compound; space group; case; theory; remark; result; measured
triclinic Al3As4Ga4Sb3; P1; germanium incorporated on the arsenic sublattice (Ge_As) (site 3 of 4), 1/8 substitution; PET-MAD-S 1.6+D3(BJ) (machine-learned potential); -; energy of substitution 1.11 eV; -
orthorhombic CGe3Si3Sn; Pmm2; phosphorus incorporated on the carbon sublattice (P_C), 1/4 substitution; DFT (PBEsol); -; near-Fermi-level density of states (DOS, window half-width ≈ 0.4 eV) 0.163 states/eV per atom; -
triclinic IrRh5Sn8; P-1; -; DFT (PBEsol); -; "density 10.02 g/cm³; mean NN distance 2.656 angstrom; cell length a 6.640 angstrom; b 6.774 angstrom; lattice constant c 6.779 angstrom; mean Rh–neighbor distance (8 nearest neighbors) 2.737 angstrom"; -
beta′-LiNiO4P; -; antimony incorporated on the phosphorus sublattice (Sb_P), 1/6 substitution; mBEEF; doubtful: it includes the strain energy of another functional's geometry; energy of substitution 5.50 eV; -
monoclinic Bi2Br2MgMnS4; C2/m; -; r2SCAN+rVV10; not the ground state; maximum local spin moment 4.473 Bohr magnetons; -
SnSi3O8; P3m1; -; DFT (PBEsol); -; electron band mass 0.77 m_0; -
Ag15In4Bi; P4/mmm; neutral Ag vacancy (site 3 of 6), 40-atom cell; DFT-LDA; -; near-Fermi-level density of states (DOS, window half-width ≈ 0.4 eV) 0.320 states/eV per atom; -
monoclinic CrFeO6Sr4; C2/m; -; r2SCAN meta-GGA; not the ground state; mean Cr–neighbor distance (4 nearest neighbors) 2.002 angstrom; -
CoAsO4; Pnc2; Sn substituting for As, 1 in 4; HSE06 hybrid DFT; -; "computed electronic gap between occupied and empty levels 1.767 eV; cell spin magnetic moment 1 Bohr magnetons; maximum local spin moment 0.829 Bohr magnetons"; -
orthorhombic InSn; Pmmn; -; SevenNet-0 (machine-learned potential); -; formation enthalpy 0.00 eV per atom; -
Cs2CeCl6; Fm-3m; (111) surface, 18.3 Å film; HSE06 hybrid DFT; -; specific surface energy 0.04 J m⁻²; -
InAl3P3Sb; R3m; -; HSE06 hybrid DFT; -; computed lowest direct band-gap energy E_dir 1.330 eV; -
monoclinic O3Y2; C2/m; -; r2SCAN meta-GGA; -; V/N 13.5 Å³/atom; O3Y2 (Ia-3): volume 15.07 Å³/atom (298 K, diffraction)
Ti4TaGe3; I4/mcm; neutral Ti vacancy, 32-atom cell, from the pure elements; r2SCAN meta-GGA; -; E_form 2.60 eV; -
Hf4CuGa; P4/mcc; -; PET-OMat-S (machine-learned potential); -; "second-order elastic constant C44 49.21 GPa; isotropic Poisson ratio (VRH) 0.380; longitudinal wave speed c_L in a polycrystal 3.502 km s⁻¹; shear sound speed (polycrystalline) 1.541 km s⁻¹; θ_D^el 193.2 K"; -
UCu2As2; P-3m1; -; PBEsol+SOC; -; "near-Fermi-level density of states (DOS, window half-width ≈ 0.2 eV) 0.933 states/eV per atom; maximum local spin moment 1.702 Bohr magnetons; highest atom-resolved orbital moment m_L in absolute value 2.279 Bohr magnetons"; -